Crystal, Symmetry, System, Functional, Result, measured
orthorhombic Mg3Pt5 intermetallic, "Cmmm, No. 65", -, DFT (r2SCAN), shear modulus 74 GPa; Young's modulus 193 GPa, -
monoclinic sodium palladium bromide (Na2PdBr6), "P21/c, No. 14", (111) surface plane, r2SCAN+rVV10, surface energy 0.27 J/m2, -
orthorhombic PdSe2, Pbca, -, r2SCAN+rVV10, "barrier to sliding 8.49 meV/Å²; barrier to sliding, at the harder gap if there are two 8.49 meV/Å²", -
Cu4Te3Se, Pmm2, -, DFT (r2SCAN), formation energy -0.10 eV/atom, -
patrónite (vanadium tetrasulfide), -, -, r2SCAN+rVV10, volume 21.0 Å³/atom, volume 20.99 Å³/atom (diffraction)
BiTe, P-3m1, -, optB86b-vdW, formation energy -0.19 eV/atom, "formation enthalpy -34 kJ/mol (298 K, EMF of concentration cells)"
orthorhombic La2Rh4In3 intermetallic, "Cmce, No. 64", (021) surface plane, DFT (r2SCAN), surface energy 1.16 J/m2, -
rhombohedral lanthanum aluminum hydride (LaAlH6), "R-3m, No. 166", -, TASK, calculated excess of the least direct gap over the band gap in TASK 0.50 eV, -
monoclinic cadmium zinc selenide (Cd2ZnSe3), "Cc, No. 9", (010) surface plane, r2SCAN+rVV10, ionization potential 5.99 eV, -
rhombohedral strontium niobium oxide (Sr3Nb2O8), "R-3m, No. 166", -, hybrid DFT (HSE06), calculated band gap 5.84 eV, -
trigonal strontium zinc arsenide (SrZn2As2), "P-3m1, No. 164", -, DD-RSH-CAM with spin-orbit coupling, calculated band gap 1.20 eV, -
tetragonal SrYPd2 intermetallic, "P4/mmm, No. 123", (110) surface plane, r2SCAN+rVV10, surface energy 1.00 J/m2, -
orthorhombic Y2Cu2Zn intermetallic, "Immm, No. 71", (001) surface plane, DFT (PBEsol), surface energy 1.30 J/m2, -
Hf3SnO8, P1, -, "derived from HSE06, and from the study of self-trapping (r2SCAN, with the carrier's self-interaction removed), with any spin-orbit correction", "calculated band gap, with any spin-orbit shift, less the depth of the self-trapped electron's level 3.44 eV", -
cubic LuScRh2 intermetallic, "Fm-3m, No. 225", -, DFT (r2SCAN), magnetic moment 0.00 μB/atom, -
orthorhombic zirconium digermanide (ZrGe2), "Cmcm, No. 63", (021) surface plane, DFT (r2SCAN), work function 4.66 eV, -
orthorhombic sodium copper hafnium selenide (NaCuHf2Se5), "Cmcm, No. 63", -, hybrid DFT (HSE06), calculated band gap 1.19 eV, -
orthorhombic La3AcO4Cl4, "Pmm2, No. 25", -, an estimate of Ce³⁺'s light (r2SCAN+U ΔSCF and a learned potential's force constants), estimated Stokes shift of Ce³⁺ 0.70 eV; estimated width of each of Ce³⁺'s two emission bands at 300 K 331 meV, -
triclinic zirconium ruthenium oxide (Zr6RuO), "P-1, No. 2", (1-12) surface plane, DFT (r2SCAN), work function 3.84 eV, -
hexagonal AcIr3Ga2 intermetallic, "P6/mmm, No. 191", (20-21) surface plane, DFT (r2SCAN), work function 3.96 eV, -
Ca2Ga2GeO7, P-421m, -, DFT (r2SCAN), magnetic moment 0.00 μB/atom, -
tetragonal Li2BaSiSe4, "I-42m, No. 121", -, hybrid DFT (HSE06), calculated band gap 2.85 eV, band gap 2.47 eV (tetragonal)
Th2SbP, R-3m, -, DFT (PBEsol), formation energy -1.24 eV/atom, -
SrCuScS3, Cmcm, -, DFT (r2SCAN), volume 20.1 Å³/atom, -